Relaxed structures from a DFT study of Ti on Y's site in Y3Al5O12 (Ia-3d)

They can include metastable forms and reference structures, such as a clean host or a free molecule. Learned potentials proposed many of the starting structures, and made any amorphous part.

A periodic cell (Al20O48TiY11, charge +1), relaxed in r2SCAN:
80
Lattice="6.0052 6.0052 -6.0052 6.0052 6.0052 6.0052 6.0052 -6.0052 -6.0052" pbc="T T T"
O 11.84 0.522 -10.15
Al 10.569 -0.001 -9.012
Al 9.024 2.998 -9.007
Al 14.981 2.996 -8.989
O 13.206 2.31 -8.625
O 9.422 1.203 -8.413
Al 12.003 2.982 -7.502
O 8.416 3.373 -7.22
O 7.783 -0.369 -6.613
O 6.611 -4.226 -6.368
O 11.407 1.779 -6.363
O 12.605 4.213 -6.379
Al 9.005 -1.503 -6.006
Y 9.01 1.498 -6.013
Al 9.018 4.495 -5.988
Y 15.015 4.506 -6.004
Al 6.04 5.984 -6.002
Al 11.998 6.001 -6.004
O 6.601 1.793 -5.635
O 10.243 -0.374 -5.44
O 13.788 6.374 -5.404
O 7.815 5.619 -5.315
O 8.406 -2.643 -4.785
O 14.421 2.629 -4.799
O 9.614 3.357 -4.785
Y 6.025 -2.99 -4.502
Al 6 3.027 -4.513
Y 12.012 3.006 -4.505
O 6.372 -0.615 -4.227
O 12.397 0.599 -4.227
O 11.599 5.407 -4.21
O 8.624 1.221 -3.606
O 15.427 4.8 -3.605
O 9.18 7.143 -3.528
O 4.809 2.399 -3.371
O 7.201 3.709 -3.388
O 13.238 8.402 -3.375
Y 4.507 -0.001 -3.005
Al 7.496 0 -3.006
Y 10.51 -0.002 -3.006
Al 3.019 3.005 -3.01
Al 8.98 3.007 -3.027
Ti 7.507 5.994 -2.996
Al 10.452 6.006 -3.006
Y 13.514 6.005 -3.006
O 4.806 -2.398 -2.64
O 10.779 2.434 -2.632
O 13.238 3.607 -2.637
O 9.187 4.862 -2.48
O 8.626 -1.219 -2.405
O 2.64 1.22 -2.392
O 5.829 5.478 -1.863
O 6.373 0.614 -1.785
O 11.6 6.603 -1.801
Y 6.022 2.984 -1.504
Al 12.017 3 -1.504
Y 12.011 9.002 -1.507
O 8.406 2.642 -1.227
O 3.634 3.392 -1.222
O 9.614 8.652 -1.226
O 7.815 6.386 -0.709
O 4.204 -0.366 -0.608
O 10.245 0.373 -0.57
O 11.382 4.221 -0.393
Y 2.986 1.498 -0.017
Al 9.005 1.501 -0.006
Y 8.994 4.502 0.015
Al 6.036 6.025 -0.009
Al 11.998 6.009 -0.006
Al 9.016 7.512 -0.027
O 5.375 1.783 0.389
O 6.61 4.225 0.357
O 11.407 10.23 0.351
O 10.207 6.37 0.6
O 9.641 2.61 1.216
Al 6.011 3.004 1.499
O 8.644 4.784 2.385
O 4.771 3.568 2.626
Al 7.521 6.005 2.999
O 6.391 5.405 4.218
